First-principles data

According to PET-OMAD-S (machine-learned potential), AlGa$_2$P$_2$Sb (P3m1, no. 156) has a compression modulus of 68 GPa.
At the PBE+D3 level, rock-salt BaS (Fm-3m) (-0.5% biaxial strain in the (001) plane) shows a harmonic mean of the directional hole effective masses of 0.550 m0, an E$_{strain}$ of 0.580 meV atom⁻¹ and an avg. in-plane stress (+ = tension) of -0.582 GPa.
At the PBEsol level, SrAu2Si2 (I4/mmm) shows a ρ$_{calc}$ of 9.210 g/cm^3, a nearest-neighbor distance averaged over all atoms of 2.641 Å, a lattice parameter a of 4.388 Å, a cell length c of 10.07 Å and a mean distance between the gold site and the 4 closest atoms of 2.565 Å. As measured, it has a = 4.37, c = 10.14 Å (ThCr2Si2 type, single crystal, X-ray diffraction).
According to r2SCAN, calcium carbodiimide (R$\bar{3}$m, no. 166) (remark: without LO-TO splitting) has a highest optical phonon frequency at Γ of 2102 cm-1. In the lab, CaCN2 (R-3m) shows a highest zone-centre phonon of 2031 cm⁻¹ (powder, IR absorption).